{"compound": "Ge2MoZr2", "space_group": "#127", "system": "+1% biaxial strain in the (100) plane", "method": "PBEsol", "atomic volume [A^3/atom]": 17.6}
{"compound": "AuEu6Pt2", "space_group": "#162", "method": "PBEsol", "atomic volume [A^3/atom]": 33.0}
{"compound": "Cu10AlIn", "space_group": "P-62m", "system": "+1% biaxial strain in the (0001) plane", "method": "r²SCAN", "atomic volume [A^3/atom]": 12.6}
{"compound": "Ge6PbSi", "space_group": "#82", "method": "PET-MAD-S 1.6 (machine-learned potential)", "atomic volume [A^3/atom]": 24.6}
{"compound": "Ge2NiVZr2", "space_group": "#115", "method": "MACE-MPA-0 (machine-learned potential)", "atomic volume [A^3/atom]": 16.7}
{"compound": "delafossite CuGaO2", "space_group": "R-3m", "system": "-0.75% uniaxial strain along [11-20]", "method": "HSE06", "atomic volume [A^3/atom]": 11.0, "experiment": "unstrained CuGaO2 (R-3m): volume 11.32 Å³/atom (diffraction)"}
{"compound": "BaMgS2", "space_group": "#59", "method": "HSE06", "atomic volume [A^3/atom]": 25.3}
{"compound": "AlC2RuZr4", "space_group": "#187", "method": "PBEsol", "atomic volume [A^3/atom]": 16.1}
{"compound": "C16H22Br6F2N2Sn", "space_group": "#2", "method": "rVV10", "atomic volume [A^3/atom]": 12.3, "experiment": "volume 12.91 Å³/atom (296 K, diffraction)"}
{"compound": "LiO6RuY2", "space_group": "#12", "method": "PBEsol", "atomic volume [A^3/atom]": 11.2}
{"compound": "CaSnTeO6", "space_group": "P312", "system": "+2% uniaxial strain along [1-100]", "method": "r²SCAN", "atomic volume [A^3/atom]": 13.6}
{"compound": "AlIn7Sb8", "space_group": "#38", "system": "-1% uniaxial strain along [010]", "method": "r2SCAN0", "atomic volume [A^3/atom]": 33.5}
{"compound": "B19 IrW", "method": "HSE06", "atomic volume [A^3/atom]": 14.7, "experiment": "volume 14.78 Å³/atom (diffraction)"}
{"compound": "mercuric telluride", "space_group": "#136", "method": "r²SCAN", "atomic volume [A^3/atom]": 37.7, "experiment": "HgTe (F-43m): volume 33.70 Å³/atom (diffraction)"}
{"compound": "CuZn7", "space_group": "#69", "method": "PBEsol", "atomic volume [A^3/atom]": 13.6}
{"compound": "Hf2O6PbSr", "space_group": "#44", "system": "+1.5% biaxial strain in the (100) plane", "method": "MACE-MPA-0 (machine-learned potential)", "atomic volume [A^3/atom]": 14.4}
{"compound": "CdCl6CrTl", "space_group": "#149", "method": "SevenNet-0 (machine-learned potential)", "atomic volume [A^3/atom]": 29.5}
{"compound": "FeNiPt6", "space_group": "#123", "method": "SevenNet-l3i5 (machine-learned potential)", "atomic volume [A^3/atom]": 14.6}
{"compound": "PdGaSn", "space_group": "P4mm", "system": "at 4 GPa", "method": "r²SCAN", "atomic volume [A^3/atom]": 17.9}
{"compound": "AgPd5", "space_group": "#12", "method": "r²SCAN", "atomic volume [A^3/atom]": 15.3}
{"compound": "Ge2TiV2", "space_group": "#127", "method": "PBEsol", "atomic volume [A^3/atom]": 14.2}
{"compound": "Na2NbO6Ta", "space_group": "#44", "method": "PBEsol", "atomic volume [A^3/atom]": 12.3}
{"compound": "GeP4Pd2Si5", "space_group": "#1", "system": "-1.5% uniaxial strain along [010]", "method": "CHGNet 0.3.0 (machine-learned potential)", "atomic volume [A^3/atom]": 17.8}
{"compound": "Cr3Rh13", "space_group": "#38", "system": "at 4 GPa", "method": "SevenNet-l3i5 (machine-learned potential)", "atomic volume [A^3/atom]": 13.6}
{"compound": "In4AsSb3", "space_group": "I-42m", "method": "LAK", "atomic volume [A^3/atom]": 35.5}
{"compound": "Sc3InGaN5", "space_group": "Imm2", "system": "-4.5% biaxial strain in the (001) plane", "method": "MACE-MPA-0 (machine-learned potential)", "atomic volume [A^3/atom]": 10.7}
{"compound": "InScSn", "space_group": "#63", "method": "PET-MAD-S 1.6 (machine-learned potential)", "atomic volume [A^3/atom]": 23.2}
{"compound": "tin(IV) sulfide", "space_group": "#14", "method": "rVV10", "atomic volume [A^3/atom]": 29.7}
{"compound": "Al4FeMn3", "space_group": "#123", "system": "-4.5% uniaxial strain along [001]", "method": "PBEsol", "atomic volume [A^3/atom]": 12.1}
{"compound": "PRhZr", "space_group": "#62", "method": "HSEsol", "atomic volume [A^3/atom]": 14.8}
{"compound": "Ga5NPAs3", "space_group": "Cm", "system": "at 6 GPa", "method": "HSE06", "atomic volume [A^3/atom]": 18.4}
{"compound": "CePt4In", "space_group": "F-43m", "system": "-1% biaxial strain in the (001) plane", "method": "r²SCAN", "atomic volume [A^3/atom]": 18.3}